Compound & Symmetry & Functional & Atomic volume [A^3/atom] & measured \\
\hline
Li(NH$_{3}$)B$_{3}$H$_{8}$ & Cc, #9 & r²SCAN+rVV10 & 8.4 & volume = 9.41 Å³/atom (200 K, diffraction) \\
SrNbTeO6 & P-31c & r²SCAN & 14.8 & - \\
ordered W$_{0.4}$Mo$_{0.6}$ & I4/mmm, #139 & r²SCAN & 15.7 & - \\
RbPO$_{3}$ & P2$_{1}$/c, #14 & r²SCAN & 16.6 & volume = 16.50 Å³/atom (diffraction) \\
ScFe$_{2}$P$_{2}$ & I4/mmm, #139 & r²SCAN & 12.6 & - \\
Zr$_{3}$Nb$_{2}$Ga$_{3}$ & P6$_{3}$/mcm, #193 & r²SCAN & 18.9 & - \\
Pt$_{7}$In$_{3}$ & C2/m, #12 & r²SCAN & 16.5 & - \\
Ba2CuFe2F14 & C2/c & r²SCAN+U & 14.3 & - \\
Y$_{3}$Ga$_{2}$Al & Pnma, #62 & r²SCAN & 24.3 & - \\
Ca$_{2}$CuAuP$_{2}$ & P$\bar{6}$m2, #187 & r²SCAN & 19.7 & - \\
Ti$_{3}$NbMn$_{4}$ & Pmmm, #47 & r²SCAN & 13.7 & - \\
Ca2Ni3RhSi4 & P-4m2 & r²SCAN & 15.2 & - \\
BaV(AsO$_{4}$)$_{2}$ & C2/m, #12 & r²SCAN+U & 14.4 & BaV(AsO4)2 (P21/c): volume = 13.99 Å³/atom (diffraction) \\
NiRh$_{5}$In$_{6}$ & P2/m, #10 & r²SCAN & 16.3 & - \\
MgAlCrS$_{4}$ & Imma, #74 & r²SCAN & 18.6 & - \\
C$_{9}$H$_{12}$N$_{4}$O & P2$_{1}$, #4 & r²SCAN+rVV10 & 8.8 & - \\
Li$_{3}$Pd$_{3}$Al$_{2}$ & R3m, #160 & r²SCAN & 13.7 & - \\
Rh4AuZnGa2 & P4/mmm & r²SCAN & 14.1 & - \\
Ba$_{2}$BiAs$_{2}$ & Immm, #71 & r²SCAN+rVV10 & 31.4 & - \\
Fr$_{3}$BAs$_{2}$ & C2/c, #15 & r²SCAN+rVV10 & 40.3 & - \\
BaFe$_{2}$(PO$_{4}$)$_{2}$ & P3$_{1}$21, #152 & r²SCAN+U & 15.3 & - \\
Pd$_{15}$AuSn$_{4}$ & P4/mmm, #123 & r²SCAN & 15.9 & - \\
TiTaCrRh & F$\bar{4}$3m, #216 & r²SCAN & 14.7 & - \\
Ba3CdSb2O9 & P-3m1 & r²SCAN & 14.5 & - \\